DFT results

We ran DFT-PBEsol on PtPdGe2 (P21/m) and found that its volume is 16.0 Å³ per atom.
We ran AM05 on rocksalt zinc oxide (Fm-3m) and found that its volume is 9.5 Å³ per atom. Experiment gives ZnO (P63mc) a volume of 11.90 Å³/atom (298 K, diffraction).
We ran EAM (force field) on TiAl2 (Cmmm) and found that its volume is 17.1 Å³ per atom. Experiment gives it a volume of 16.09 Å³/atom (diffraction).
We ran DFT (r2SCAN) on wurtzite aluminum antimonide and found that its volume is 29.5 Å³ per atom. Experimentally, AlSb (F-43m) has a volume of 28.86 Å³/atom (diffraction).